Calculated properties

Cs3KRe2N6 (Cm) / r²SCAN / crystal density 5.37 g/cc / signed distance to the hull of all other phases (positive above) 13 meV atom⁻¹ / cohesive energy 4.37 eV/atom
Ba4SrFeW2O12 (C2/m) / r2SCAN+U / crystal density 7.01 g/cc / signed distance to the hull of all other phases (positive above) 13 meV atom⁻¹
Zn16Zr15TiN32 (P3m1) / r²SCAN / cell volume per atom 12 Å^3/atom
Be3TeSe2 (Imm2) / r2SCAN+rVV10 / cell volume per atom 19 Å^3/atom
GeS2 (P42/nmc) / optB86b-vdW / cell volume per atom 22 Å^3/atom; vs experiment: GeS2 (I-42d): volume = 22.88 Å³/atom (diffraction)
Mn3Co2Ni (P-3m1) / r²SCAN / ΔHf -0.2 eV/atom
Zr3Si2 (P4/mbm) / GGA-PBEsol / ΔHf -1.0 eV/atom; vs experiment: formation enthalpy = -92 kcal/mol (tetragonal)
CaVP4O12 (C2/c) / r2SCAN+U / shear modulus 30 GPa / Young's modulus of elasticity 76 GPa
Cu2ZnGe5P8 (P-4), temperature: 300 / Boltzmann equation in r2SCAN+rVV10 / isotropically averaged lattice contribution to the thermal conductivity at room temperature (vdW-corrected r2SCAN) 40.5 W/mK / r2SCAN BTE phonon thermal conductivity κph in the direction of poorest heat conduction at room temperature 38.15 W/mK / lattice thermal conductivity anisotropy ratio κ_max/κ_min at room temperature (BTE, r2SCAN) 1.09 / mean ratio of phonon line width to phonon frequency at room temperature (DFT-BTE, r2SCAN) 0.59 %
WMo3Se2S6 (R3m) / HSE06+D3 / calculated Eg (direct) 1.23 eV / calculated electronic band gap Eg with SOC included 0.97 eV / crystal density 6.62 g/cc / signed distance to the hull of all other phases (positive above) 27 meV atom⁻¹
InGaP2 (Pmn21) / r2SCAN+rVV10 / calculated Eg (direct) 1.50 eV; vs experiment: InGaP2 (alloy, F-43m): band gap = 1.9 eV (295 K)
AlSnNbO6 (P42nm) / r²SCAN / cell volume per atom 11 Å^3/atom
CsWOF6 (Cm) / r2SCAN+rVV10 / cell volume per atom 16 Å^3/atom
CsRbGa2TaO5(AsO4) (Pm) / r²SCAN / shear modulus 32 GPa / Young's modulus of elasticity 81 GPa
Ba2Ta15O32 (R-3) / r²SCAN / calculated band gap 0.0 eV
Sc4TiN5 (I4/m) / r²SCAN / crystal density 4.51 g/cc / signed distance to the hull of all other phases (positive above) 7 meV atom⁻¹ / N(EF) 0.18 per eV per atom